First-principles data

When CGe2Si2 [Imm2, no. 44] ((100)-plane biaxial strain: -3.6%) is calculated with PBEsol, the volume is 16.1 Å³/atom.
We ran PBEsol on CoMn3Nb2 [R-3m, no. 166] and found that its volume is 12.5 Å³/atom.
We ran r2SCAN on GeNi3Pt3Si5 [P4mm, no. 99] and found that its volume is 13.3 Å³/atom.
We ran PBEsol on C3Ge6Si5 [Cm, no. 8] and found that its volume is 16.6 Å³/atom.
We ran PET-OMAD-S+D3(BJ) (machine-learned potential) on Hg2PbTe4Zn [R3m, no. 160] and found that its volume is 34.0 Å³/atom.
We ran vdW-DF2 on S3SiSr [Pm-3m, no. 221] and found that its volume is 22.9 Å³/atom.
When PdSe3SnTe [P21, no. 4] (uniaxial [010] strain of +1%) is calculated with PET-MAD-S 1.6 (machine-learned potential), the volume is 27.4 Å³/atom.
When Co4Ir2MoW [Amm2, no. 38] is calculated with PBEsol, the volume is 12.3 Å³/atom.
When CdO4Sn3 [I4mm, no. 107] (external pressure of 2 GPa) is calculated with LDA, the volume is 15.4 Å³/atom.
When Mn4N [Pm-3m] is calculated with MS-PBEl (remark: doubtful), the volume is 12.3 Å³/atom. Experiment gives it a volume of 11.57 Å³/atom (diffraction).
We ran r²SCAN+rVV10 on Ta2V [I4/mmm, no. 139] and found that its volume is 16.4 Å³/atom.
We ran r2SCAN on D019 Fe3Ge [P63/mmc] (+1.2% uniaxial strain along [0001]) and found that its volume is 12.3 Å³/atom. When unstrained Fe3Ge (P63/mmc) is measured, the volume is 12.21 Å³/atom (diffraction).